Computed values

compound, space group, case, functional, remark, theoretical minimum vertical band gap [eV], expt.
rhombohedral Cs4MgAs2Cl12, R-3m, -, DFT (r2SCAN), -, 3.501, -
corundum-type Mg4Ta2O9, -, "+3% biaxial strain in the (11-20) plane, other dimensions held", HSE06@PBE, -, 6.134, -
bixbyite In2O3, Ia-3, -, DFT (LDA), -, 0.739, band gap = 2.9 eV (bixbyite)
hexagonal BN, -, -3% uniaxial strain along [11-20], PBE0@PBE, "doubtful: the step to a band edge, which was taken from another method's bands, may not hold here", 5.613, "BN (hexagonal layered, P63/mmc): smallest direct gap = 6.36 eV (film, 300 K, photocurrent excitation spectroscopy)"
zinc-blende HgSe, F-43m, on the lattice of CdSe, PBE0, "doubtful: the run may have ended in a false, metastable or unconverged electronic or spin state", 0.658, unstrained HgSe (F-43m): band gap = 0.0 eV (zero-gap material)
MgCd3ZnTe5, Cm, -, DFT (PBEsol), -, 0.998, -
orthorhombic ScNbO4 (scandium niobium oxide), Cmmm, +4.5% shear strain between [001] and [100], hybrid DFT (HSE06), -, 3.554, "unstrained ScNbO4 (monoclinic wolframite-type, P2/c): band gap = 4.8 eV (powder, UV-vis diffuse reflectance)"
tetragonal HfZrTiSiO8, I-4m2, +0.8% biaxial strain in the (001) plane, DFT (PBE), -, 3.661, -
monoclinic CsBiO2 (cesium bismuth oxide), C2/c, -, hybrid DFT (HSE06), -, 3.385, -
tetragonal TlKPb2I6 (thallium potassium lead iodide), P4/mmm, -, optB88-vdW, -, 1.420, -
monoclinic ordered ZnGe0.5Si0.5N2, P21, -, HSE06@PBE, -, 4.361, -
InGaN2, P3m1, +2% biaxial strain in the (10-10) plane, HSE06@PBE, -, 1.026, "In0.5Ga0.5N (alloy, wurtzite, P63mc): band gap = 1.75 eV (film, 295 K, optical absorption)"
Ga2AlB3N6, Amm2, at 6 GPa, optB88-vdW, -, 2.393, -
trigonal ordered Ga0.5Al0.5N, P3m1, "-2.4% biaxial strain in the (0001) plane, other dimensions held", GW (G₀W₀@LDA), -, 4.436, -
monoclinic ordered Ge0.5Si0.5O2, P21, +0.75% biaxial strain in the (001) plane, HSE06@PBE, -, 5.896, -
trigonal Ga3Al3P5As, P3m1, -, RPBE, -, 1.362, -